DFT results

* GeSe, sheet: HSE06@PBE CBM depth below vacuum 3.12 eV
* HfO2 [P42/nmc], (100) surface, 9.0 Å film: PBE+rVV10L CBM depth below vacuum 2.06 eV; vs experiment: HfO2 (phase not stated): electron affinity = 2.7 eV
* monoclinic AlGaO₃, (100) surface, 10.4-Å-thick slab: GGA-PBE CBM depth below vacuum 4.29 eV
* SiGe [P6₃/mmc, #194], (0001) surface, H-terminated 12.8 Å slab: GGA-PBEsol CBM depth below vacuum 3.64 eV
* GeSiO₄ [P2₁/c, #14], (010) surface, 4.4-Å-thick slab: revPBE+D3 CBM depth below vacuum 5.26 eV
* MgCdZnO₃ (magnesium cadmium zinc oxide) [P3m1, #156], (112̄0) surface, 9.4-Å-thick slab: HSE06@PBE CBM depth below vacuum 4.18 eV
* Zn₂AsBr [R3m, #160], (112̄0) surface, 4.1-Å-thick slab: HSE CBM depth below vacuum 2.90 eV
* beta-silicon carbide, (110) surface, H-terminated 10.8 Å slab: GGA-PBE CBM depth below vacuum 3.26 eV
* MgCdI₃Cl, atomically thin sheet: GGA-PBEsol CBM depth below vacuum 4.05 eV
* ZnSiN2 [P3m1], (11-20) surface, 7.7 Å film: GGA-PBEsol CBM depth below vacuum 4.12 eV
* CdI2-type magnesium iodide [P3̄m1, #164], atomically thin sheet, 1 monolayer: LDA+SOC CBM depth below vacuum 3.08 eV
* In₂Sb₂Te₅Se, atomically thin sheet: GGA-PBEsol (remark: doubtful) CBM depth below vacuum 4.53 eV
* Sr₂TiSnO₆ (strontium titanium tin oxide) [I4/m, #87], (100) surface, 5.7-Å-thick slab: GGA-PBE CBM depth below vacuum 2.42 eV
* wurtzite CdSe [P63mc], (11-20) surface, 10.8 Å film: HSE06@PBE CBM depth below vacuum 4.12 eV; vs experiment: CdSe (hexagonal, P63mc): electron affinity = 4.95 eV
* MgZnI₄ (magnesium zinc iodide) [P2/m, #10], atomically thin sheet, 2 ML: r2SCAN+rVV10 CBM depth below vacuum 4.09 eV
* WSSe, sheet: GGA-PBE (remark: doubtful) CBM depth below vacuum 3.36 eV
* wurtzite gallium(III) phosphide [P6₃mc, #186], (112̄0) surface, 9.7-Å-thick slab: GGA-PBEsol CBM depth below vacuum 3.99 eV; vs experiment: GaP (F-43m): electron affinity = 3.8 eV
* SrBiO₂Br [Cmcm, #63], (100) surface, 11.7-Å-thick slab: HSE CBM depth below vacuum 4.22 eV
* 4H-PbI2 [P63mc], sheet, 3 layers: PBE+D3(BJ) CBM depth below vacuum 3.82 eV
* WMoS4, sheet: HSE (remark: doubtful: the step to a band edge, which was taken from another method's bands, may not hold here) CBM depth below vacuum 5.90 eV
* WMoO₆ (tungsten molybdenum oxide) [Pm, #6], atomically thin sheet, 2 ML: HSE06@PBE (remark: doubtful) CBM depth below vacuum 6.43 eV
* germanium monosulfide (GeS), neutral sulfur on the germanium site in a sheet, supercell of 32 atoms: GGA-PBE (remark: doubtful) CBM depth below vacuum 3.53 eV
* LiF [Fm-3m], (001) surface, 5.9 Å film: MS2 CBM depth below vacuum 0.59 eV; vs experiment: LiF (Fm-3m): electron affinity = 1 eV (nanostructure, 15 nm nanocrystalline film on Si(001), not epitaxial, (e)
* Ge₂BiSb₃Te₈ [Pm, #6], atomically thin sheet, 1 monolayer: LDA (remark: doubtful) CBM depth below vacuum 4.85 eV
* fluorite cadmium(II) fluoride [Fm3̄m, #225], (111) surface, 9.5-Å-thick slab: r²SCAN CBM depth below vacuum 4.62 eV; vs experiment: CdF2 (fluorite, Fm-3m): electron affinity = 4 eV (single crystal, photoemission yield)
* tungsten disulphide (WS₂) [P6₃/mmc, #194], atomically thin sheet, 2 ML: PBE+D3(BJ) CBM depth below vacuum 3.88 eV; vs experiment: WS2 (R3m): electron affinity = 3.62 eV (film, 1 layer, inverse photoemission with UPS)
* wurtzite aluminum arsenide [P6₃mc, #186], (101̄0) surface, 10.5-Å-thick slab: PBE+D3(BJ) CBM depth below vacuum 3.77 eV; vs experiment: AlAs (F-43m): electron affinity = 3.5 eV (approximate value)
* CdSn₂Te₃ (cadmium tin telluride) [P3̄m1, #164], (101̄0) surface, 11.6-Å-thick slab: WC CBM depth below vacuum 4.35 eV
* In₂GaAs₂Sb [Imm2, #44], (010) surface, 19.3-Å-thick slab: r²SCAN CBM depth below vacuum 4.10 eV
* CdBiO₂Cl, atomically thin sheet: PBE0@PBE CBM depth below vacuum 3.03 eV
* Mo₄Se₃STe₄, atomically thin sheet: LDA (remark: doubtful) CBM depth below vacuum 4.54 eV
* SnGe₂S₃Se₃ [P31m, #157], atomically thin sheet, 3 ML: HSE06@PBE (remark: doubtful: the smearing may have much effect on the result) CBM depth below vacuum 5.21 eV